DFT results

1. ordered HgS0.5Se0.5 (Cm, #8): PET-OMAD-S (machine-learned potential) volume 27.0 Å³/atom
2. ordered Sn0.5Ge0.5C7 (P-4m2, #115), -1% (001) biaxial strain: MACE-MPA-0 (machine-learned potential) volume 7.3 Å³/atom
3. CuCoAl2 (P4/mmm): PET-OMat-S (machine-learned potential) volume 12.4 Å³/atom
4. wurtzite AlN, +1% (0001) biaxial strain: r2SCAN+D3(BJ) volume 10.5 Å³/atom [experimental value: unstrained AlN (P63mc): volume 10.43 Å³/atom (diffraction)]